Calculated properties

crystal; space group; system; lab value; method; remark; result
wurtzite CdSe; -; under an applied pressure of 0.5 GPa; CdSe (P63mc) at ambient pressure: volume = 28.05 Å³/atom (diffraction); GGA-PBEsol; -; volume per atom 28.0 Å^3/atom
AlBAs2; R3m; -; -; PBE+D3(BJ); -; theoretical band gap 0.45 eV
WTiN; R3m; -; -; DFT-LDA; -; volume per atom 11.7 Å^3/atom
InAlN2; R-3m; [1-100]–[0001] shear strain: +3.38%; Al0.5In0.5N (alloy, wurtzite, P63mc): optical gap = 2.56 eV (film, sputtered on sapphire, degenerate n-type 10^20-10^21 cm-3, Burstein-Moss shifted); HSE06@PBE; -; theoretical band gap 3.02 eV
Hf2Ge; I4/mcm; under an applied pressure of 6 GPa; Hf2Ge (CuAl2 type, I4/mcm) at ambient pressure: a = 6.574, c = 5.361 Å; GGA-PBEsol; -; "lattice constant a 6.460 Å; lattice constant c 5.194 Å; D_calc 13.16 g cm⁻³; mean distance to the closest neighbouring atom 2.710 Å; smallest first-neighbour distance of hafnium 2.766 Å; longest center-to-vertex distance in the Hf coordination polyhedron 3.453 Å"
hcp Re; -; (0001) biaxial strain, ε = -2.4%; unstrained Re (P63/mmc): band gap = 0 eV (a metal, no gap); GGA-PBE; -; theoretical band gap 0.00 eV
K4IF3; Pm-3m; -; -; PBE+D3(BJ); doubtful: the cell and its end members may not have kept one structure; ΔE_mix vs. Fm-3m KI and Fm-3m KF 298.5 meV/atom
GaBPSb; P3m1; ε_[0001] = -3%, uniaxial; -; GGA-PBEsol; -; theoretical direct band gap 0.600 eV
Li8Se3S; Pm-3m; -; -; r2SCAN meta-GGA; -; volume per atom 17.4 Å^3/atom
LaMg2; Fd-3m; -; volume = 28.49 Å³/atom (295 K, diffraction); GGA-PBEsol; -; volume per atom 27.2 Å^3/atom
zinc-blende ZnS; F-43m; +3% uniaxial strain along [001]; unstrained ZnS (cubic, F-43m): electron mass = 0.34 m_e; GGA-PBEsol; -; electron effective mass m* 0.17 m_0
CsRbF2; P4/mmm; -; -; GGA-PBEsol; -; "isotropic shear modulus μ (Hill approximation) 12.33 GPa; isotropic Young's modulus in the Voigt–Reuss–Hill (VRH) scheme 32.15 GPa; frequency of the highest optical mode at Γ in the computed cell 172.1 cm-1; ΔE_mix vs. Fm-3m CsF and Fm-3m RbF 14.12 meV/atom; ν_VRH 0.303; longitudinal sound velocity vl (polycrystalline) 3.167 km/s"
Be2C; Fm-3m; at 5 GPa; Be2C (CaF2 type, Fm-3m) at ambient pressure: thermal conductivity = 21 W/(m K); GGA-PBEsol; -; "min. optical phonon freq. at Γ (imag. as negative) 685.6 cm-1; κl,avg (300 K) 128.1 W/m·K; isotopically pure lattice thermal conductivity κ_pure at room temperature, averaged over x, y and z 130.1 W/m·K"
vacancy-ordered double perovskite Rb2PdBr6; -; -; volume = 27.94 Å³/atom (diffraction); WC; -; volume per atom 30.7 Å^3/atom
B2 ZnY; Pm-3m; -; -; AM05; without LO-TO splitting; highest Γ-point phonon frequency 150 cm-1
LaYO3; P3m1; -; -; GGA-PBEsol; doubtful; hole effective mass (harmonic mean over directions) 1.121 m_0